Calculated properties

compound  symmetry  functional  average volume per atom [Å^3/atom]  measured
LiSmSiO4  I-4  r²SCAN  11.5  -
lanthanum aluminum chloride La3AlCl3  Pm-3m, No. 221  r2SCAN+rVV10  30.6  -
GaTeCl  Pnnm  r2SCAN+rVV10  28.7  volume = 28.80 Å³/atom (diffraction)
AuPbSn  R3m  r²SCAN  27.5  -